r2SCAN meta-GGA gives cubic Cd3In in Pm-3m, cubic (under biaxial strain of +2.4% in the (001) plane) a softest optical mode frequency at q = 0 (negative if unstable) of 41.38 cm⁻¹.
PET-OMat-S (machine-learned potential) gives cubic Au4CaSn in F-43m, cubic a shear modulus (VRH average) of 16.77 GPa, a Young's modulus (Voigt–Reuss–Hill average) of 47.07 GPa, an elastic stiffness coefficient c11 of 94.65 GPa, an elastic stiffness coefficient c12 of 74.98 GPa, an elastic stiffness coefficient c44 of 23.96 GPa and a Voigt-Reuss-Hill Poisson ratio ν_VRH of 0.404.
r2SCAN meta-GGA gives Ta2TiSiC4 in P3m1 a mean atomic volume of 13 Å3/atom.
PET-OMat-S (machine-learned potential) predicts that hexagonal Hf3In3IrPd in P-6, hexagonal (under biaxial strain of +1% in the (11-20) plane) has a mean atomic volume of 21 Å3/atom.
DFT (PBEsol) gives trigonal IrKSe2 in P-3m1, trigonal (remark: doubtful) a total (electronic + ionic) dielectric constant of 12.
DFT (PBEsol) predicts that orthorhombic Al6TaV in Cmmm, orthorhombic has a formation energy per atom of -0.3 eV/atom.
r2SCAN+rVV10 predicts that In2PbCl2Br2 in C2/m (+2.4% biaxial strain in the (001) plane) has an a-axis lattice constant of 15.73 angstrom, a unit-cell parameter b of 4.386 angstrom, a c-axis length of 7.290 angstrom, a theoretical density of 4.842 g/cm³, a mean nearest-neighbour distance of 2.981 angstrom and a minimum first-shell distance around Pb of 2.895 angstrom.
DFT-LDA predicts that half-Heusler TiPtGe in F-43m (+1.5% uniaxial strain along [110], other dimensions held) has a direction-averaged hole mass mh (harmonic mean) of 0.694 m_0, a strain energy per atom of 3.176 meV per atom and a uniaxial stress σ (positive in tension) of 4.070 GPa.
SCAN+rVV10 predicts that YMoN2 in R-3m has a mean atomic volume of 12 Å3/atom.
HSE06 hybrid DFT gives trigonal Al2Mn2Si in P-3m1, trigonal (remark: doubtful) a mean atomic volume of 16 Å3/atom.
Measurements on LaSb2 (Cmce) find a formation enthalpy of -276 kJ/mol (300 K, direct-reaction isoperibol calorimetry). rMS-RPBEl gives tetragonal LaSb2 in P4/nmm, tetragonal (remark: doubtful: it includes the strain energy of another functional's geometry) a formation energy per atom of -0.8 eV/atom.
r2SCAN meta-GGA predicts that monoclinic Cl4In2KTl in P2/m, monoclinic (remark: doubtful) has a conduction-band effective mass of 0.39 m_0.
HSE06 hybrid DFT predicts that ScGe2SbTe5 in P3m1 (+2% biaxial strain in the (0001) plane, other dimensions held) has a theoretical minimum vertical band gap of 0.749 eV.
r2SCAN meta-GGA predicts that MnCu2 in P21/m has a DOS near EF (about ±0.4 eV) of 0.364 states/eV per atom and a maximum local spin moment of 3.679 Bohr magnetons.
Experimentally, unstrained GeS2 (I-42d) has a volume of 22.88 Å³/atom (diffraction). r2SCAN meta-GGA gives tetragonal GeS2 in I-42d, tetragonal (-3% [001] uniaxial strain) a mean atomic volume of 24 Å3/atom.
r2SCAN meta-GGA predicts that FeInO4 in P21/c has a theoretical density of 5.990 g/cm³, a mean nearest-neighbour distance of 1.869 angstrom, an a-axis lattice constant of 5.464 angstrom, a unit-cell parameter b of 4.691 angstrom, a c-axis length of 5.395 angstrom and a ∠(a, c) of the conventional cell of 109.8 °.